| Compound | Space group | System | Theory | Remark | Result | lab value |
|---|---|---|---|---|---|---|
| zircon-type ScAsO4 | I41/amd | - | PBEsol | without LO-TO splitting | highest zone-center phonon 884 cm⁻¹ | - |
| anti-Ruddlesden-Popper Sr4Sb2O | - | [100], [001] shear strain component = +6.75% | PBEsol | - | energy relative to the unstrained cell 10.46 meV/atom; shear stress 1.654 GPa | - |
| WTiV2Si4 | Pmm2 | -2.25% biaxial strain in the (100) plane, other dimensions held | PBEsol | - | density of states within about 0.2 eV of the Fermi level 0.454 states/eV per atom; mean in-plane stress, positive in tension -10.16 GPa | - |
| SnZnAc2 | Fm-3m | under biaxial strain of -0.5% in the (001) plane | r²SCAN | - | density 8.203 g/cm³; mean distance to the nearest neighbour 3.475 Å; shortest distance from Sn to its first shell of neighbours 3.475 Å; longest distance from Sn to its first shell of neighbours 3.475 Å; strain normal to the (001) plane 0.663 % | - |
| PbSi2CGe2 | P3m1 | - | PBE | - | formation energy 0.3 eV per atom | - |
| VCoS4 | Cmmm | - | LDA | - | formation energy -0.7 eV per atom | - |
| NaLiSbNbS6 | R3 | uniaxial [0001] strain of +1.5% | PBE | - | lattice constant a 6.362 Å; lattice constant c 22.08 Å; density 2.812 g/cm³; mean distance to the nearest neighbour 2.490 Å; shortest distance from S to its first shell of neighbours 2.360 Å; longest distance from S to its first shell of neighbours 2.999 Å | - |
| Sn2Ge2SeSTe2 | Pm | -3% biaxial strain in the (001) plane | HSEsol | doubtful: the step to a band edge, which was taken from another method's bands, may not hold here | computed band gap 0.3 eV | - |
| Ga2YN3 | P-3m1 | - | PBE | doubtful | hole mass (harmonic mean over directions) 0.686 m_e | - |
| LaYAl2Se6 | R32 | - | PBEsol | - | formation energy -1.3 eV per atom | - |
| In4TeSe2S | P3m1 | - | PBE+D4 | - | volume 30 Å³ per atom | - |
| α-Ti | P63/mmc | - | PET-MAD-S 1.6 (machine-learned potential) | - | volume 17 Å³ per atom | volume = 17.66 Å³/atom (diffraction) |
| Mo2HfN3 | P-3m1 | - | SevenNet-l3i5 (machine-learned potential) | without LO-TO splitting | highest zone-center phonon 540 cm⁻¹ | - |
| 2H-SnS2 | - | under biaxial strain of +0.8% in the (0001) plane | BLYP+D3(BJ) | doubtful: it relaxed to a cell whose proportions differ from the given one's by over 8% | computed smallest direct gap 0.616 eV | unstrained SnS2 (CdI2 type, P-3m1): smallest direct gap = 2.88 eV (single crystal, forbidden direct transitions, optical absorption) |
| ZnCd5S3Se3 | P3m1 | under biaxial strain of -0.5% in the (0001) plane | PET-OMat-S (machine-learned potential) | - | energy relative to the unstrained cell 0.342 meV/atom; mean in-plane stress, positive in tension -0.412 GPa | - |
| EuSi2 | P4132 | - | PBEsol | - | density of states within about 0.4 eV of the Fermi level 1.678 states/eV per atom; spin polarisation near the Fermi level 88.60 %; largest spin moment on one atom 6.559 μB | - |
| AlBiLa2O6 | P4/mmm | - | RPBE | doubtful | density of states within about 0.2 eV of the Fermi level 0.321 states/eV per atom | - |
| orthorhombic NiTiSi | Pnma | +3% equibiaxial strain in (001), other strain components zero | PBEsol | - | density of states within about 0.4 eV of the Fermi level 0.602 states/eV per atom; energy relative to the unstrained cell 27.45 meV/atom; mean in-plane stress, positive in tension 10.98 GPa | - |
| spinel Ga2ZnO4 | - | - | PBEsol | - | shear modulus (Hill average) 81.96 GPa; Young's modulus (Hill average) 214.6 GPa; elastic constant C11 256.9 GPa; elastic constant C12 152.1 GPa; elastic constant C44 110.6 GPa | Young's modulus = 227 GPa (polycrystal) |
| Fe2MgO4 | Fd-3m | using the MnFe2O4 cell parameters | PBE | - | density of states within about 0.4 eV of the Fermi level 0.643 states/eV per atom; spin polarisation near the Fermi level 0.11 %; largest spin moment on one atom 3.861 μB | Fe2MgO4 (spinel, Fd-3m): ordered moment = 3.89 μB (for Fe, Fe3+ on tetrahedral A site, 14 mol% Mg on A sites, neutron diffraction) |
| WCdMg2Se6 | Imm2 | - | PBEsol | - | formation energy -0.4 eV per atom | - |
| Sn2TiSiO8 | P-1 | using the TiSn2GeO8 cell parameters | MS2 | - | computed band gap 2.2 eV | - |
| Ta2O5 | Cmmm | under biaxial strain of +1.5% in the (001) plane | RPBE | doubtful | electron effective mass 0.41 electron masses | - |
| Tl4Ga4SSe7 | Pm | - | PET-MAD-S 1.6+D3(BJ) (machine-learned potential) | - | lowest optical phonon at the zone centre (negative if imaginary) 17.77 cm⁻¹ | - |